Computed values

formula  space group  system  functional  remark  result  lab value
monoclinic NiPd<sub>2</sub>Sn<sub>4</sub>  Cm, no. 8  -  MACE-MPA-0 (machine-learned potential)  without LO-TO splitting  highest phonon wavenumber at q = 0 (without LO–TO splitting) 191 1/cm  -
cubic NaCaAs  F-43m, no. 216  -  DFT-LDA  -  formation energy per atom -0.90 eV per atom  -
trigonal MgHgZnS<sub>3</sub>  P3m1, no. 156  -  GGA-PBEsol  -  calculated band gap 0.82 eV  -
NiSbSn  R-3m  -1% biaxial strain in the (0001) plane  rSCAN  -  calculated band gap 0.00 eV  -
tetragonal Eu<sub>2</sub>Zn<sub>7</sub>Al  P-4m2, no. 115  +2% uniaxial deformation along [110], cell otherwise fixed  HSE  -  calculated band gap 0.00 eV  -
orthorhombic Ta<sub>3</sub>Co<sub>4</sub>Ge<sub>4</sub>  Immm, no. 71  -  BEEF-vdW  -  V/N 14.0 Å3/atom  -
hexagonal Al<sub>3</sub>B<sub>5</sub>N<sub>8</sub>  P-6m2, no. 187  -  HSE  -  calculated minimum direct band gap 4.056 eV  -
trigonal stannic oxide  P-3m1, no. 164  -  rev-vdW-DF2  -  V/N 13.6 Å3/atom  SnO2 (P42/mnm): volume = 11.92 Å³/atom (diffraction)